Simulation summary

- monoclinic intermetallic MnAu6Ag2 (space group C2/m), -1.2% biaxial strain in the (100) plane: MGGAC density of states within about 0.2 eV of the Fermi level 0.268 states/eV per atom, spin polarisation near the Fermi level 2.40 %, largest spin moment on one atom 4.284 μB
- tetragonal yttrium iron aluminum germanide (Y2FeAl4Ge2) (space group I4/mmm): DFT (PBEsol) lattice constant a 4.087 Å, lattice constant c 19.52 Å, density 4.958 g/cm³, mean distance to the nearest neighbour 2.612 Å; vs experimental value: a = 4.138 Å (polycrystal, powder XRD)
- tetragonal strontium iron tantalum oxide (Sr2FeTaO6) (space group P4/mmm), +3% biaxial strain in the (001) plane, other dimensions held: PET-OMat-S (machine-learned potential) energy relative to the unstrained cell 26.85 meV/atom, mean in-plane stress, positive in tension 10.21 GPa
- tetragonal Fe2Ir2Co2GaSi (space group P-4m2): DFT-LDA elastic constant C13 242.8 GPa, elastic constant C33 312.2 GPa, elastic constant C44 101.2 GPa, largest spin moment on one atom 2.757 μB, orbital moment of the most magnetic element 0.092 μB, Poisson's ratio (Hill average) 0.368
- monoclinic Ti2Zr2Se7Te (space group Pm): vdW-DF (remark: doubtful: it includes the strain energy of another functional's geometry) formation energy -1.24 eV per atom
- rhombohedral MnGeO3 (space group R32): DFT (PBEsol) (remark: not the ground state) density of states within about 0.2 eV of the Fermi level 0.143 states/eV per atom, spin polarisation near the Fermi level 87.39 %, shear modulus (Hill average) 64.39 GPa, Young's modulus (Hill average) 173.5 GPa, elastic constant C11 295.1 GPa, elastic constant C12 178.7 GPa
- monoclinic barium tin oxide (BaSn2O3) (space group C2/c), at 2 GPa: HSE06 hybrid DFT lattice constant a 5.618 Å, lattice constant b 10.72 Å, lattice constant c 8.014 Å, density 5.822 g/cm³, mean distance to the nearest neighbour 2.149 Å, shortest distance from Sn to its first shell of neighbours 2.045 Å
- triclinic lithium niobium nitride (Li7Nb12N24) (space group P-1): r2SCAN meta-GGA bulk modulus 91 GPa